DFT results

| Formula | Space group | Case | Functional | Remark | Result | lab value |
|---|---|---|---|---|---|---|
| Zn3Se2Te | P63mc | - | PET-OMAD-S+D3(BJ) (machine-learned potential) | - | elastic constant C44 20.38 GPa; Poisson's ratio (Hill average) 0.318; longitudinal speed of sound in a polycrystal 4.092 km/s; transverse speed of sound in a polycrystal 2.114 km/s; elastic Debye temperature 246.3 K | - |
| PbSnSTe | P4/mmm | - | PET-OMat-S (machine-learned potential) | - | elastic constant C44 11.13 GPa; Poisson's ratio (Hill average) 0.294; longitudinal speed of sound in a polycrystal 3.315 km/s; transverse speed of sound in a polycrystal 1.792 km/s; elastic Debye temperature 190.3 K | - |
| rock-salt ZrN | Fm-3m | - | rev-vdW-DF2 | - | elastic constant C44 120.3 GPa; Poisson's ratio (Hill average) 0.249; longitudinal speed of sound in a polycrystal 8.038 km/s; transverse speed of sound in a polycrystal 4.649 km/s; elastic Debye temperature 668.5 K | C44 138 GPa (295 K, neutron scattering), Poisson's ratio 0.26, Debye temperature 515 K (B1, calorimetric, computed per mole of metal atoms, not per mole of all atoms, low-temperature specific heat) |
| AuIn2 | Fm-3m | - | GGA-PBEsol | - | elastic constant C44 25.05 GPa; Poisson's ratio (Hill average) 0.358; longitudinal speed of sound in a polycrystal 3.147 km/s; transverse speed of sound in a polycrystal 1.478 km/s; elastic Debye temperature 173.6 K | Debye temperature 187 K |
| Be12Zr | I4/mmm | - | PET-OMat-S (machine-learned potential) | - | elastic constant C44 115.0 GPa; Poisson's ratio (Hill average) 0.112; longitudinal speed of sound in a polycrystal 10.05 km/s; transverse speed of sound in a polycrystal 6.641 km/s; elastic Debye temperature 1037 K | - |
| Zr2In3Al3 | P-4m2 | - | PET-OMAD-S (machine-learned potential) | - | elastic constant C44 48.41 GPa | - |
| GaAlAsSb | P3m1 | - | optB88-vdW | doubtful | elastic constant C44 25.92 GPa; Poisson's ratio (Hill average) 0.258; Vickers hardness (empirical estimate) 4.445 GPa; longitudinal speed of sound in a polycrystal 4.494 km/s; transverse speed of sound in a polycrystal 2.567 km/s; elastic Debye temperature 282.2 K | - |
| LiInAsCl | R3m | - | MACE-MPA-0 (machine-learned potential) | - | elastic constant C44 10.80 GPa | - |
| Pb6S5Se | P-3m1 | - | MACE-MPA-0 (machine-learned potential) | - | elastic constant C44 35.50 GPa; Poisson's ratio (Hill average) 0.286; longitudinal speed of sound in a polycrystal 3.312 km/s; transverse speed of sound in a polycrystal 1.813 km/s; elastic Debye temperature 198.8 K | - |
| RhAl4 | R-3m | - | MACE-MPA-0 (machine-learned potential) | - | elastic constant C44 35.41 GPa | - |
| Hf4Al2CN | P-3m1 | - | PET-OMat-S (machine-learned potential) | - | elastic constant C44 99.62 GPa | - |
| Ge3SSe2 | P-3m1 | - | MACE-MPA-0 (machine-learned potential) | - | elastic constant C44 53.00 GPa; Poisson's ratio (Hill average) 0.281; longitudinal speed of sound in a polycrystal 4.568 km/s; transverse speed of sound in a polycrystal 2.520 km/s; elastic Debye temperature 299.1 K | - |
| CdZn3Se4 | P3m1 | - | PET-MAD-S 1.6 (machine-learned potential) | - | elastic constant C44 20.14 GPa | - |
| TiNb2CN2 | P3m1 | - | SevenNet-l3i5 (machine-learned potential) | - | elastic constant C44 143.8 GPa; Poisson's ratio (Hill average) 0.304; longitudinal speed of sound in a polycrystal 7.724 km/s; transverse speed of sound in a polycrystal 4.097 km/s; elastic Debye temperature 618.7 K | - |
| BiRuO3 | R3c | - | PET-OMat-S (machine-learned potential) | - | elastic constant C44 71.75 GPa; Poisson's ratio (Hill average) 0.333; longitudinal speed of sound in a polycrystal 4.744 km/s; transverse speed of sound in a polycrystal 2.371 km/s; elastic Debye temperature 342.6 K | - |
| InB3Al2N6 | P3m1 | - | PET-OMAD-S (machine-learned potential) | - | elastic constant C44 104.8 GPa | - |
| SnGe | P3m1 | - | r²SCAN | - | elastic constant C44 27.65 GPa; Poisson's ratio (Hill average) 0.254; Vickers hardness (empirical estimate) 4.678 GPa; longitudinal speed of sound in a polycrystal 4.136 km/s; transverse speed of sound in a polycrystal 2.375 km/s; elastic Debye temperature 255.8 K | - |
| L10 CoPt | P4/mmm | - | MACE-MPA-0 (machine-learned potential) | - | elastic constant C44 136.8 GPa; Poisson's ratio (Hill average) 0.296; longitudinal speed of sound in a polycrystal 4.979 km/s; transverse speed of sound in a polycrystal 2.679 km/s; elastic Debye temperature 373.7 K | - |
| NaRbNbSe2 | P3m1 | - | PET-OMat-S (machine-learned potential) | - | elastic constant C44 3.41 GPa | - |
| HfSiC2 | P63mc | - | MACE-MPA-0 (machine-learned potential) | doubtful: it relaxed to a cell whose proportions differ from the given one's by over 8% | elastic constant C44 45.48 GPa | - |
| Ge7Sn5 | R3 | - | PET-OMat-S (machine-learned potential) | - | elastic constant C44 24.89 GPa; Poisson's ratio (Hill average) 0.238; Vickers hardness (empirical estimate) 4.527 GPa; longitudinal speed of sound in a polycrystal 4.068 km/s; transverse speed of sound in a polycrystal 2.386 km/s; elastic Debye temperature 256.5 K | - |
| GaInSb2 | P3m1 | - | PET-MAD-S 1.6 (machine-learned potential) | - | elastic constant C44 20.16 GPa | - |
| ZnHgTe2 | P3m1 | constrained to the CdHgTe2 lattice | PET-MAD-S 1.6 (machine-learned potential) | - | elastic constant C44 14.55 GPa; Poisson's ratio (Hill average) 0.221; longitudinal speed of sound in a polycrystal 2.770 km/s; transverse speed of sound in a polycrystal 1.657 km/s; elastic Debye temperature 166.2 K | - |
| MgInAlO4 | R3m | - | MACE-MPA-0 (machine-learned potential) | - | elastic constant C44 72.90 GPa; Poisson's ratio (Hill average) 0.311; longitudinal speed of sound in a polycrystal 7.163 km/s; transverse speed of sound in a polycrystal 3.752 km/s; elastic Debye temperature 553.0 K | - |